Calculated properties

According to PET-OMat-S (machine-learned potential), Zn_Co in Co-Sn compound CoSn2 (space group No. 140) (substituted fraction x = 1/8) has a ΔE_sub of 0.50 eV.
According to r²SCAN+D4+SOC, the (110) surface plane of Ag-Cu-Al compound Ag4CuAl3 (space group No. 10) (film 9.8 angstroms in thickness) has a density of states within about 0.2 eV of the Fermi energy of 0.279 states/eV per atom.
According to PET-OMat-S (machine-learned potential), a neutral Cs vacancy in Cs2NaTlF6 (space group Fm-3m) (40-atom cell, from the pure elements) has an E_f of 5.84 eV.
According to HSE06, P_S (site 8 of 8) in cadmium mercury zinc sulfide (Cd2HgZn5S8) (space group No. 8) (with 12.5% phosphorus) has a calculated widest gap in the density of states around EF of 1.104 eV and a calculated HOMO-LUMO gap of 0.000 eV.
At the TPSS level, cobalt palladium zirconium silicide (CoPdZrSi2) (space group No. 22) shows a density of states within about 0.4 eV of the Fermi energy of 0.626 states/eV per atom.
According to r2SCAN, the (101) surface plane of Fe-Rh-Cu compound Fe4Rh5Cu (space group No. 123) (film 11.7 angstroms in thickness) has a mean NN distance of 2.506 Å, an extent of the slab's atomic coordinates along the surface normal of 10.96 Å and a shortest nearest-neighbor distance of 2.417 Å.
Measurements on AgSbS2 (C2/c) find a volume of 23.17 Å³/atom (diffraction). At the HSE06 level, AgSbS2 (space group No. 62) shows an average volume per atom of 24.1 A^3/atom.
Experimentally, VYO4 (I41/amd) has a band gap of 3.5 eV. At the PBEsol+SOC level, scheelite-type VYO4 (space group No. 88) shows a calculated widest gap in the density of states around EF of 2.752 eV and a calculated HOMO-LUMO gap of 2.752 eV.
At the r2SCAN level, neutral Vac_Mg in Mg-Ni-In compound MgNiIn5 (space group No. 123) (28-atom host supercell) shows a mean outward relaxation of the nearest neighbours around the defect of -0.046 Å and a maximum atomic displacement in the host lattice of 0.068 Å.
According to HSE06, neutral In_Pd (site 2 of 2) in Pd-Au-In compound Pd4AuIn3 (space group No. 123) (32-atom cell, chemical potentials of the pure elements) (remark: doubtful: it includes the strain energy of another functional's geometry) has an E_f of 1.48 eV.
At the PBEsol level, neutral Cr_Si in chromium manganese silicide (Cr5MnSi2) (space group No. 115) (32-atom cell, chemical potentials of the pure elements) shows an E_f of 2.23 eV.
At the PBEsol level, Co_Si (next to 4 Si) in GeSi2 (space group No. 53) (substituted fraction x = 1/16) shows a ΔE_sub of 1.37 eV.
According to HSE06, the (010) surface plane of Na-Mg-Sn compound Na6MgSn2 (space group No. 12) (film 10.9 angstroms in thickness) (remark: doubtful: it includes the strain energy of another functional's geometry) has a surface energy per unit area of 0.36 J m⁻².
At the PBEsol level, the (100) surface of LaRhPdP2 (space group P4/nmm) (4.2 Å film) shows a surface energy per unit area of 1.34 J m⁻².
According to HSE06, tantalum niobium phosphide (Ta3NbP8) (space group No. 1) (remark: doubtful: it includes the strain energy of another functional's geometry) has an energy relative to the composition-weighted average of NbP2 and TaP2 in their C2/m forms of -0.167 meV/atom.
According to HSE06, the (010) surface of Au3InAl (space group P21/m) (8.5 Å film) (remark: doubtful: it includes the strain energy of another functional's geometry) has a surface energy per unit area of 0.77 J m⁻².